Computed values

Hf$_2$Zr$_4$CN$_5$ (Pmmm, #47)
functional: r2SCAN meta-GGA
a-axis length: 3.247 Å
unit-cell edge length b: 4.576 Å
c-axis lattice parameter: 9.755 Å

MnFeBr4 (R-3m)
functional: r²SCAN+rVV10
a-axis length: 3.769 Å
c-axis lattice parameter: 37.47 Å

orthorhombic copper germanate (Pmma, #51), Ga replacing Cu, substitution level 1/6
functional: r²SCAN+rVV10
remark: not the ground state
a-axis length: 8.308 Å
unit-cell edge length b: 2.959 Å
c-axis lattice parameter: 4.754 Å
doped-site bond distance d$_{avg}$, averaged over the 4 nearest neighbours: 1.899 Å
ΔV/V (per-atom volumes): 0.264 %

SrMg$_8$Zn$_4$ (C2/m, #12)
functional: r2SCAN meta-GGA
a-axis length: 11.30 Å
unit-cell edge length b: 9.803 Å
c-axis lattice parameter: 5.621 Å

Ru$_2$Co$_3$Al$_5$ (P4/mmm, #123)
functional: r2SCAN meta-GGA
a-axis length: 2.896 Å
c-axis lattice parameter: 14.47 Å

V$_3$TaNb$_2$C$_6$ (P$\bar{1}$, #2), W replacing Nb, substitution level 1/4
functional: r2SCAN meta-GGA
a-axis length: 3.063 Å
unit-cell edge length b: 5.250 Å
c-axis lattice parameter: 8.074 Å
doped-site bond distance d$_{avg}$, averaged over the 6 nearest neighbours: 2.175 Å
ΔV/V (per-atom volumes): -0.633 %

Y$_2$Au$_2$Pb (P4$_2$/mnm, #136), Ag replacing Pb, substitution level 1/8
functional: r2SCAN meta-GGA
a-axis length: 7.988 Å
c-axis lattice parameter: 7.463 Å
doped-site bond distance d$_{avg}$, averaged over the 14 nearest neighbours: 3.389 Å
ΔV/V (per-atom volumes): -0.391 %

In$_2$SnGeTe$_4$ (P2/m, #10), Sb replacing Ge, substitution level 1/4
functional: r2SCAN meta-GGA
a-axis length: 7.626 Å
unit-cell edge length b: 4.410 Å
c-axis lattice parameter: 7.630 Å
doped-site bond distance d$_{avg}$, averaged over the 6 nearest neighbours: 3.109 Å
ΔV/V (per-atom volumes): 1.300 %

ordered Zr$_{0.5}$Ti$_{0.5}$Se$_2$ (P2/m, #10), Pt replacing Ti, substitution level 1/4
functional: r²SCAN+rVV10
a-axis length: 6.152 Å
unit-cell edge length b: 3.688 Å
c-axis lattice parameter: 6.302 Å
doped-site bond distance d$_{avg}$, averaged over the 6 nearest neighbours: 2.568 Å
ΔV/V (per-atom volumes): -0.035 %

Zr$_2$Sn$_3$S$_5$Se$_5$ (P3m1, #156), Br replacing S (site 3 of 5), substitution level 1/15
functional: r²SCAN+D3(BJ)
a-axis length: 3.744 Å
c-axis lattice parameter: 30.41 Å
doped-site bond distance d$_{avg}$, averaged over the 3 nearest neighbours: 2.874 Å
ΔV/V (per-atom volumes): 0.603 %

Pd$_5$AuIn$_3$ (P6$_3$/mcm, #193), Zn replacing Pd (14-fold site), substitution level 1/20
functional: r2SCAN meta-GGA
a-axis length: 7.914 Å
c-axis lattice parameter: 5.618 Å
doped-site bond distance d$_{avg}$, averaged over the 14 nearest neighbours: 2.929 Å
ΔV/V (per-atom volumes): -0.395 %

RuAl6 (Cmcm), In substituting for Al (site 3 of 3), 1 in 24
functional: r2SCAN meta-GGA
a-axis length: 7.505 Å
unit-cell edge length b: 6.574 Å
c-axis lattice parameter: 8.959 Å
doped-site bond distance d$_{avg}$, averaged over the 11 nearest neighbours: 2.910 Å
ΔV/V (per-atom volumes): 1.708 %

Ge$_2$Si (P31m, #157)
functional: r2SCAN meta-GGA
a-axis length: 6.815 Å
c-axis lattice parameter: 6.498 Å

Co6Ni7Cu (P3m1), Ag substituting for Ni (site 6 of 7), 4.76% Ag
functional: DFT (PBEsol)
a-axis length: 2.467 Å
c-axis lattice parameter: 28.19 Å
doped-site bond distance d$_{avg}$, averaged over the 12 nearest neighbours: 2.519 Å
ΔV/V (per-atom volumes): 1.493 %

Pt$_3$Cu$_5$ (R$\bar{3}$m, #166), Ni replacing Pt, substitution level 1/12
functional: r2SCAN meta-GGA
a-axis length: 5.342 Å
c-axis lattice parameter: 12.66 Å
doped-site bond distance d$_{avg}$, averaged over the 12 nearest neighbours: 2.595 Å
ΔV/V (per-atom volumes): -1.348 %

GdPtP, slab model of the (11$\bar{2}$0) surface, thickness t ≈ 10 Å
functional: DFT (PBEsol)
a-axis length: 3.876 Å
unit-cell edge length b: 7.113 Å
mean nearest-neighbour distance: 2.548 Å
geometric thickness (center to center of the outermost atoms): 8.464 Å

Sr$_2$Pd$_3$P$_3$ (Immm, #71), Ca replacing Sr (next to 6 P and 8 Pd), Ca doping level: 25%
functional: r2SCAN meta-GGA
a-axis length: 4.177 Å
unit-cell edge length b: 4.211 Å
c-axis lattice parameter: 34.24 Å
doped-site bond distance d$_{avg}$, averaged over the 14 nearest neighbours: 3.195 Å
ΔV/V (per-atom volumes): -1.625 %

Rb$_2$TcBr$_2$I$_4$ (C2/m, #12)
functional: r2SCAN meta-GGA
a-axis length: 13.08 Å
unit-cell edge length b: 7.975 Å
c-axis lattice parameter: 8.146 Å
mass density: 4.636 g/cm^3
mean nearest-neighbour distance: 2.837 Å
conventional unit-cell parameter β: 127.9 °

La$_2$MnPd$_3$Sb$_4$ (C222, #21), As replacing Sb (site 2 of 3), substitution level 1/12
functional: DFT (PBEsol)
remark: not the ground state
a-axis length: 6.453 Å
unit-cell edge length b: 6.457 Å
c-axis lattice parameter: 10.59 Å
doped-site bond distance d$_{avg}$, averaged over the 4 nearest neighbours: 2.556 Å
ΔV/V (per-atom volumes): -1.112 %

lanthanum zirconate (Fd$\bar{3}$m, #227), Ge replacing O (next to 4 La), substitution level 1/28
functional: r2SCAN meta-GGA
a-axis length: 10.96 Å
ΔV/V (per-atom volumes): 3.945 %

Ti$_4$MnSe$_8$ (I$\bar{4}$m2, #119)
functional: DFT (PBEsol)
a-axis length: 7.330 Å
c-axis lattice parameter: 10.37 Å

Ca$_2$AgIn, slab model of the (100) surface, film thickness ~10 Å, {110}-oriented with respect to the parent cubic axes
functional: DFT (PBEsol)
a-axis length: 3.729 Å
unit-cell edge length b: 10.54 Å
mean nearest-neighbour distance: 3.125 Å
geometric thickness (center to center of the outermost atoms): 8.354 Å

PdNb$_2$Se$_6$ (C2/m, #12), Sb replacing Se (site 2 of 3), substitution level 1/30
functional: r²SCAN+D3(BJ)
a-axis length: 12.60 Å
unit-cell edge length b: 3.369 Å
c-axis lattice parameter: 10.53 Å
doped-site bond distance d$_{avg}$, averaged over the 3 nearest neighbours: 2.775 Å
ΔV/V (per-atom volumes): 0.453 %

delafossite LaCuO2 (R-3m), Be substituting for Cu, 12.5% Be
functional: r2SCAN meta-GGA
a-axis length: 3.879 Å
c-axis lattice parameter: 16.53 Å
doped-site bond distance d$_{avg}$, averaged over the 2 nearest neighbours: 1.455 Å
ΔV/V (per-atom volumes): -0.805 %

MoPO5 (P4/n), nitrogen incorporated on the oxygen sublattice (1-fold site), 10% N-doped
functional: r2SCAN meta-GGA
a-axis length: 6.263 Å
c-axis lattice parameter: 4.256 Å
mean separation between the doped site and its nearest neighbour (NN): 1.654 Å
ΔV/V (per-atom volumes): 2.382 %

HfPt$_3$S$_8$ (C2/m, #12)
functional: r²SCAN+D3(BJ)
a-axis length: 11.29 Å
unit-cell edge length b: 7.045 Å
c-axis lattice parameter: 8.301 Å

PbPo (Fm-3m)
functional: HSE06 hybrid DFT
a-axis length: 6.644 Å
mass density: 9.425 g/cm^3
mean nearest-neighbour distance: 3.322 Å
shortest interatomic distance d$_{min}$: 3.322 Å
measured: a = 6.59 Å (diffraction), density 9.6 g/cm³ (halite)

Nb$_3$Te$_2$ (I4/mmm, #139)
functional: r²SCAN+D3(BJ)
a-axis length: 3.493 Å
c-axis lattice parameter: 18.22 Å

AuAgSn$_4$ (C2/m, #12), Ga replacing Sn, substitution level 1/16
functional: r2SCAN meta-GGA
a-axis length: 6.690 Å
unit-cell edge length b: 6.678 Å
c-axis lattice parameter: 6.766 Å
doped-site bond distance d$_{avg}$, averaged over the 10 nearest neighbours: 3.120 Å
ΔV/V (per-atom volumes): -1.188 %

CuAl2-type Ta$_2$Ni, As replacing Ni, substitution level 1/8
functional: r2SCAN meta-GGA
a-axis length: 6.200 Å
c-axis lattice parameter: 4.869 Å
doped-site bond distance d$_{avg}$, averaged over the 10 nearest neighbours: 2.641 Å
ΔV/V (per-atom volumes): 0.925 %

GaAlNAs (P222$_1$, #17)
functional: r2SCAN meta-GGA
a-axis length: 5.029 Å
unit-cell edge length b: 5.040 Å
c-axis lattice parameter: 5.063 Å

silver tricyanomethanide (Ima2, #46), Pd replacing Ag, substitution level 1/4
functional: rVV10
a-axis length: 8.578 Å
unit-cell edge length b: 9.973 Å
c-axis lattice parameter: 5.609 Å
doped-site bond distance d$_{avg}$, averaged over the 3 nearest neighbours: 2.075 Å
ΔV/V (per-atom volumes): -2.386 %